According to PBEsol, LuSnO (No. 129) has a lattice parameter along the a axis of 3.863 Å, a c of 7.525 Å, a calculated density of 9.160 g cm⁻³ and a mean NN distance of 2.465 Å.

At the PBEsol level, CoRu₂Sb (No. 225) ((111)-plane biaxial strain: +3%) shows a lattice parameter along the a axis of 6.180 Å, a calculated density of 10.79 g cm⁻³, a mean NN distance of 2.575 Å, a minimum first-shell distance around Ru of 2.566 Å, a longest Ru bond length in the first coordination shell of 2.712 Å and a strain perpendicular to the (111) plane of -2.175 %.

According to HSE06, Ba₄TiRuO₈ (No. 65) has a lattice parameter along the a axis of 5.695 Å, a lattice parameter b of 13.18 Å, a c of 5.692 Å, a calculated density of 6.424 g cm⁻³, a mean NN distance of 2.191 Å and a minimum first-shell distance around Ba of 2.743 Å.

At the r2SCAN level, Fe₂CoPt₂Ni (No. 99) shows a lattice parameter along the a axis of 2.678 Å, a c of 10.81 Å, a calculated density of 13.26 g cm⁻³ and a mean NN distance of 2.580 Å.

At the r2SCAN level, Cr₃Fe (No. 63) (remark: doubtful) shows a lattice parameter along the a axis of 5.808 Å, a lattice parameter b of 8.208 Å, a c of 4.117 Å, a calculated density of 7.168 g cm⁻³, a mean NN distance of 2.512 Å and a minimum first-shell distance around Fe of 2.514 Å.

According to r2SCAN, Au₅Ag₄Bi (No. 156) has a lattice parameter along the a axis of 4.548 Å, a c of 11.76 Å, a calculated density of 12.81 g cm⁻³ and a mean NN distance of 2.760 Å.

At the r2SCAN+D3(BJ) level, C₈H₈OS₂ (No. 2) ((001)-plane biaxial strain: +1%) shows a lattice parameter along the a axis of 6.813 Å, a lattice parameter b of 7.909 Å, a c of 8.059 Å, a calculated density of 1.552 g cm⁻³, a mean NN distance of 1.213 Å and a minimum first-shell distance around C of 1.088 Å.

According to r2SCAN+D3(BJ), C₈O₄Se₂ (No. 58) (under an applied pressure of 1 GPa) has a lattice parameter along the a axis of 3.881 Å, a lattice parameter b of 8.782 Å, a c of 11.45 Å, a calculated density of 2.706 g cm⁻³, a mean NN distance of 1.347 Å and a minimum first-shell distance around C of 1.201 Å. In the lab, C8O4Se2 (Pnnm) shows a = 4.155, b = 8.943, c = 11.601 Å (diffraction, on the paper's own axes).

At the r2SCAN level, Zr₃AlN (No. 63) (uniaxially strained by +2% along [010]) shows a lattice parameter along the a axis of 3.356 Å, a lattice parameter b of 11.78 Å, a c of 8.939 Å, a calculated density of 5.915 g cm⁻³, a mean NN distance of 2.400 Å and a minimum first-shell distance around N of 2.270 Å. Experimentally, Zr3AlN (Cmcm) has a = 3.369, b = 11.498, c = 8.982 Å (single crystal, single-crystal X-ray diffraction, on the paper's own axes).

At the PBEsol level, ordered Hf₀.₅Zr₀.₂₅Ti₀.₂₅O₂ (No. 111) ((001)-plane biaxial strain: -1%) shows a lattice parameter along the a axis of 4.976 Å, a c of 5.073 Å, a calculated density of 8.251 g cm⁻³, a mean NN distance of 1.980 Å, a minimum first-shell distance around Zr of 2.112 Å and a longest Zr bond length in the first coordination shell of 2.267 Å.

According to HSE06+D3, ordered Ga₀.₈₇₅Al₀.₁₂₅Te₀.₁₂₅Se₀.₈₇₅ (No. 156) (uniaxially strained by -0.5% along [11̄00]) has a lattice parameter along the a axis of 3.785 Å, a c of 33.14 Å, a calculated density of 4.814 g cm⁻³, a mean NN distance of 2.464 Å, a minimum first-shell distance around Te of 2.589 Å and a longest Te bond length in the first coordination shell of 2.591 Å.

At the r2SCAN+D3(BJ) level, ordered Zr₀.₂Ti₀.₈Se₂ (No. 164) (under an applied pressure of 4 GPa) shows a lattice parameter along the a axis of 3.525 Å, a c of 28.71 Å, a calculated density of 5.763 g cm⁻³, a mean NN distance of 2.550 Å, a minimum first-shell distance around Zr of 2.630 Å and a longest Zr bond length in the first coordination shell of 2.630 Å.

At the r2SCAN level, D022 VAl₃ ((110)-plane biaxial strain: -1%) shows a lattice parameter along the a axis of 3.728 Å, a c of 8.153 Å, a calculated density of 3.866 g cm⁻³, a mean NN distance of 2.620 Å, a minimum first-shell distance around Al of 2.620 Å and a longest Al bond length in the first coordination shell of 2.762 Å. Experiment gives unstrained VAl3 (tetragonal, I4/mmm) a = 3.78, c = 8.322 Å.

At the HSE06 level, CaAgSb (No. 62) shows a lattice parameter along the a axis of 7.726 Å, a lattice parameter b of 4.602 Å, a c of 8.498 Å, a calculated density of 5.929 g cm⁻³, a mean NN distance of 2.977 Å and a minimum first-shell distance around Sb of 2.871 Å. Measurements on CaAgSb (Pnma) find a = 7.71, b = 4.598, c = 8.38 Å (powder XRD, on the paper's own axes).

At the HSE06 level, Ga2Al4P3Sb3 (P-4m2) shows a lattice parameter along the a axis of 4.102 Å, a c of 17.48 Å, a calculated density of 3.984 g cm⁻³, a mean NN distance of 2.471 Å, a minimum first-shell distance around Ga of 2.433 Å and a longest Ga bond length in the first coordination shell of 2.604 Å.

According to r2SCAN, AgPbSeF (P4/nmm) has a lattice parameter along the a axis of 4.127 Å, a c of 9.520 Å, a calculated density of 8.459 g cm⁻³ and a mean NN distance of 2.665 Å.